According to PBEsol, CsRbTeI₆ (F-43m) has a cell length a of 11.56 Å, a D_calc of 4.757 g cm⁻³, a ⟨dNN⟩ of 3.187 Å, a distance from tellurium to the closest atom in its first coordination shell of 2.930 Å and a first-shell Te bond distance (max.) of 2.930 Å.
At the r²SCAN level, Au₂Ga₂SeTe₃ (Pmm2) (at 4.5 GPa) shows an electronic density of states near the Fermi level (within about 0.2 eV) of 0.375 states/eV per atom.
At the revPBE level, inverse perovskite Sc₃AlC shows a softest optical mode frequency at q = 0 (negative if unstable) of 188.5 1/cm.
According to r²SCAN, Tl₃InGa₂C₃ (P-62m) has an electronic density of states near the Fermi level (within about 0.2 eV) of 0.258 states/eV per atom.
At the GW (G₀W₀@LDA) level, CuAu-ordered GaAs₀.₅P₀.₅ (P-4m2) (-3% biaxial strain in the (001) plane) shows a calculated minimum direct band gap of 1.774 eV. Experiment gives GaAs0.5P0.5 (alloy, F-43m) a smallest direct gap of 2.04 eV (polycrystal, 1e+17 carriers per cm³, 300 K, electroreflectance).
According to PBE, Sr₄Sb₂O (I4/mmm) (on the lattice of Sr4As2O) has a ⟨dNN⟩ of 2.743 Å and a mean Sb-site bond distance (CN = 9) of 3.390 Å.
At the PBEsol level, ordered PbS₀.₄Se₀.₆ (R-3m) (remark: doubtful) shows a harmonic average of the effective mass of holes over crystal directions of 0.110 m_0.
According to PBEsol, L12 Ni3Ge (Pm-3m) has a D_calc of 9.423 g cm⁻³, a ⟨dNN⟩ of 2.493 Å, a cell length a of 3.526 Å and a mean Ge-site bond distance (CN = 12) of 2.493 Å. Measurements on it find a = 3.57 Å (ordered Cu3Au type).
According to HSEsol, Ca₃Ag₃As₂P (P-6) (remark: doubtful: it includes the strain energy of another functional's geometry) has a total energy with respect to the P-62m-ordered phase of -5.986 meV/atom.
According to PBEsol, 1T-Li₂MnO₂ (+0.5% uniaxial strain along [0001]) has a cell length a of 3.165 Å, a c-axis length of 5.260 Å, a D_calc of 3.669 g cm⁻³, a ⟨dNN⟩ of 1.996 Å, a distance from lithium to the closest atom in its first coordination shell of 1.936 Å and a first-shell Li bond distance (max.) of 2.044 Å. Experiment gives unstrained Li2MnO2 (P-3m1) a = 3.195, c = 5.303 Å (diffraction).
At the PBEsol level, Ba₂HfPbO₆ (P4/mmm) shows a calculated band gap Eg of 1.47 eV.
According to LDA, α-silver gallium oxide has a cell volume per atom of 11.7 Å³/atom. In experiments on AgGaO2 (Pna21), the volume is 13.59 Å³/atom (293 K, diffraction).